First-principles data

Experimentally, MgZn2O3 (alloy, P63mc) has a band gap of 3.99 eV (film, optical transmission). With HSE06@PBE, we obtain for MgZn2O3 in P63mc, hexagonal a calculated VBM–CBM gap of 3.18 eV. In experiments on MoSSe (P3m1), the band gap is 1.96 eV (film, 1 layer, 13 K, scanning tunnelling spectroscopy). Calculations on MoSSe in P-6m2 with HSE06@PBE yield a calculated VBM–CBM gap of 1.15 eV. As measured, Mg0.5Zn0.5O (alloy) has a band gap of 4.5 eV (film). Calculations on ordered Mg0.5Zn0.5O in P4/mmm, tetragonal (biaxially strained by +1% in the (001) plane) with DFT (PBE) yield a calculated VBM–CBM gap of 1.33 eV. Calculations on ZrCo2H4 in I41/a, tetragonal with DFT (PBEsol) yield a calculated VBM–CBM gap of 0.00 eV. In the lab, unstrained Si3N4 (P31c) shows an optical gap of 5.6 eV (powder, diffuse reflectance edge). Calculations on alpha-silicon nitride in P31c, trigonal (+0.8% axial strain in the [0001] direction) with DFT (PBE) yield a calculated VBM–CBM gap of 4.70 eV. With DFT (PBE), we obtain for HfZr2TiO8 in Pm a calculated VBM–CBM gap of 3.25 eV. With DFT (PBEsol), we obtain for NaAgB2Se4 in I422, tetragonal (pressure: 8 GPa) a calculated VBM–CBM gap of 0.75 eV. Calculations on ordered In0.5Ga0.5Sb0.25P0.75 in Cmm2, orthorhombic with DFT (PBE) yield a calculated VBM–CBM gap of 0.00 eV. With HSE06@PBE, we obtain for ordered Ge0.25Si0.75O2 in C2/m, monoclinic (ε_biax = +2% in the (100) plane, all other strains zero) a calculated VBM–CBM gap of 5.28 eV. Experimentally, ZrTiO4 (alloy, Pbcn) has a band gap of 3.65 eV (diffuse reflectance at room temperature). Calculations on ZrTiO4 in Cmmm with HSE06 hybrid DFT yield a calculated VBM–CBM gap of 3.60 eV. With DFT (PBE), we obtain for InGa2P3 in Cmc21 (+2% uniaxial strain along [100], other dimensions held) a calculated VBM–CBM gap of 0.97 eV. Calculations on BaPI in Cc, monoclinic (biaxially strained by -2.4% in the (100) plane) with DFT-LDA yield a calculated VBM–CBM gap of 0.16 eV. With PBE0, we obtain for In3SbPAs in P3m1, trigonal a calculated VBM–CBM gap of 0.00 eV. Calculations on AgBiF4 in Cmmm with r2SCAN meta-GGA yield a calculated VBM–CBM gap of 1.73 eV. Calculations on AgCrSeTe in R3m, rhombohedral (biaxially strained by +3% in the (0001) plane) with HSE06 hybrid DFT yield a calculated VBM–CBM gap of 0.57 eV. With DFT-LDA, we obtain for ZrSi2O6 in C222, orthorhombic a calculated VBM–CBM gap of 4.78 eV. Experimentally, unstrained BiSCl (Pnma) has a band gap of 1.9 eV (powder). With PBE0@PBE, we obtain for demicheleite-(Cl) (bismuth sulfide chloride) (biaxially strained by +0.5% in the (001) plane) a calculated VBM–CBM gap of 3.15 eV. With TASK, we obtain for MgCdZnO3 in Imm2, orthorhombic (+3% axial strain in the [100] direction) a calculated VBM–CBM gap of 2.05 eV. With TASK, we obtain for Sn2CSi5 in Cmm2 (-2.25% uniaxial strain along [010]) a calculated VBM–CBM gap of 0.00 eV. With DFT (PBE), we obtain for ordered Hf0.25Zr0.75O2 in Cmmm, orthorhombic a calculated VBM–CBM gap of 3.39 eV. With HSE06@PBE, we obtain for a freestanding sheet of ordered WSe1.5Te0.5 (uniaxial strain of -1.5% in the sheet plane, transverse to the shortest primitive vector) a calculated VBM–CBM gap of 1.97 eV. With WC, we obtain for SrCaZr2O6 in I-42m a calculated VBM–CBM gap of 3.74 eV. Calculations on Fe6CoPt5 in P4/mmm (on the lattice of Fe6CoNi5) with DFT (PBEsol) yield a calculated VBM–CBM gap of 0.00 eV. As measured, SiC (P63mc) has a band gap of 3.2 eV (2H). Calculations on wurtzite silicon carbide (wurtzite input cell) with HSE06 hybrid DFT yield a calculated VBM–CBM gap of 3.21 eV.